DFT results

cubic nickel orthotitanate (Fd3̄m) by DFT-PBEsol -> lattice parameter a 8.267 Å
rhombohedral ZnGePAs (R3m), Al incorporated on the Zn sublattice (Al(Zn)), Al doping level: 25% by DFT-PBE -> lattice parameter a 4.033 Å, lattice constant c 19.18 Å, ⟨d⟩ from the doped site to its 4 NNs 2.446 Å, change in average atomic volume 1.077 %
PtNiTe2 (R3m), Fe substituting for Ni, under +1% of biaxial strain in the (0001) plane, 14.3% Fe by rev-vdW-DF2 -> lattice parameter a 3.917 Å, lattice constant c 19.51 Å, ⟨d⟩ from the doped site to its 6 NNs 2.576 Å, change in average atomic volume 0.169 %
Hf3NbN4 (C2/m), Na substituting for Hf (site 2 of 2), 16.7% Na by DFT-PBEsol -> lattice parameter a 10.43 Å, unit cell dimension b 3.157 Å, lattice constant c 5.503 Å, ⟨d⟩ from the doped site to its 6 NNs 2.307 Å, change in average atomic volume 0.107 %
monoclinic TiNbMoSi₆ (P2) by DFT-PBEsol -> lattice parameter a 4.688 Å, unit cell dimension b 6.497 Å, lattice constant c 4.697 Å, volumetric mass density 5.418 g/cm³, nearest-neighbor distance averaged over all atoms 2.531 Å, mean Nb–neighbor distance (10 nearest neighbors) 2.664 Å
monoclinic Cd₃SeTe₂ (Pm) by DFT-PBEsol -> lattice parameter a 7.748 Å, unit cell dimension b 4.492 Å, lattice constant c 10.96 Å
cubic sodium thioarsenate (I4̄3m) by DFT-PBEsol -> lattice parameter a 6.994 Å
WMo3Ge4Si4 (P4mm), Bi substituting for Si (next to 3 Ge, 3 Mo, 2 Si and 2 W), 1 in 8 by DFT-PBE -> lattice parameter a 4.701 Å, lattice constant c 8.214 Å, ⟨d⟩ from the doped site to its 10 NNs 2.810 Å, change in average atomic volume 4.237 %
I-Cu2WS4 (I-42m) by r²SCAN+D3(BJ) -> lattice parameter a 5.395 Å, lattice constant c 10.05 Å, volumetric mass density 4.984 g/cm³, nearest-neighbor distance averaged over all atoms 2.251 Å, average interlayer distance d 5.027 Å; vs observed: a = 5.444, c = 10.069 Å (powder XRD)
orthorhombic copper(II) sulfide (Cmcm) by DFT (LDA) -> lattice parameter a 3.648 Å, unit cell dimension b 6.501 Å, lattice constant c 15.84 Å; vs observed: a = 3.763, b = 6.568, c = 16.225 Å (8 K, diffraction, on the paper's own axes)
FeNiB2 (Amm2), Cu substituting for Fe, 1 in 6 by DFT-PBE -> lattice parameter a 2.991 Å, unit cell dimension b 2.935 Å, lattice constant c 7.358 Å, ⟨d⟩ from the doped site to its 7 NNs 2.223 Å, change in average atomic volume 0.903 %
A15 Mo3Ga (Pm-3n) by DFT-PBE -> lattice parameter a 4.960 Å; vs observed: a = 4.938 Å (45 K, diffraction)
orthorhombic vanadium(III) oxyfluoride (Pmmn) by PBE+D3(BJ) -> lattice parameter a 3.118 Å, unit cell dimension b 3.828 Å, volumetric mass density 4.266 g/cm³, nearest-neighbor distance averaged over all atoms 1.969 Å; vs observed: VOF (rutile, P42/mnm): density 4.41 g/cm³ (X-ray density, X-ray cell)
rhombohedral aluminum carbide, As incorporated on the C sublattice (As(C)) (5-fold site), 1-in-12 doping, with +1.5% equibiaxial strain parallel to (0001) by DFT-PBEsol -> lattice parameter a 3.389 Å, lattice constant c 25.61 Å, ⟨d⟩ from the doped site to its 5 NNs 2.326 Å, change in average atomic volume 2.748 %
rhombohedral HfZrCN (R3m), W incorporated on the Hf sublattice (W(Hf)), 1 of 7 replaced by DFT-PBE -> lattice parameter a 3.258 Å, lattice constant c 16.00 Å, ⟨d⟩ from the doped site to its 6 NNs 2.270 Å, change in average atomic volume -1.159 %
rhombohedral GeBiSbS₄ (R3m) by rev-vdW-DF2 -> lattice parameter a 3.910 Å, lattice constant c 37.86 Å
monoclinic SnSi₂O₆ (C2) by DFT-r2SCAN -> lattice parameter a 9.219 Å, unit cell dimension b 4.840 Å, lattice constant c 5.667 Å, volumetric mass density 3.558 g/cm³, nearest-neighbor distance averaged over all atoms 1.653 Å, mean Sn–neighbor distance (4 nearest neighbors) 1.934 Å
tetragonal zinc telluride (I4̄m2), (001) biaxial strain, ε∥ = -1% by DFT-PBE -> lattice parameter a 4.326 Å, lattice constant c 6.245 Å
rhombohedral Ti₂CN (R3̄m) by DFT-PBEsol -> lattice parameter a 3.003 Å, lattice constant c 14.75 Å, volumetric mass density 5.266 g/cm³, nearest-neighbor distance averaged over all atoms 2.123 Å, closest atom–atom distance 2.121 Å
GeSi5 (I-4m2), Sb substituting for Si (site 3 of 3), 1 in 25 by DFT-PBEsol -> lattice parameter a 3.891 Å, lattice constant c 16.54 Å, ⟨d⟩ from the doped site to its 4 NNs 2.595 Å, change in average atomic volume 1.527 %
InAl5P2As4 (Pmm2) by DFT-PBEsol -> lattice parameter a 4.007 Å, unit cell dimension b 4.015 Å, lattice constant c 17.02 Å
monoclinic Ge₄S₂SeTe (Pm) by r²SCAN+rVV10 -> lattice parameter a 4.579 Å, unit cell dimension b 3.795 Å, lattice constant c 10.90 Å, volumetric mass density 4.919 g/cm³, nearest-neighbor distance averaged over all atoms 2.500 Å, conventional unit cell angle β 90.01 °
CoMnCTe (Pmn21) by DFT-PBEsol -> lattice parameter a 2.944 Å, unit cell dimension b 6.787 Å, lattice constant c 5.445 Å
hexagonal ReFe₃ (P6₃/mmc) by DFT-PBEsol -> lattice parameter a 5.026 Å, lattice constant c 4.005 Å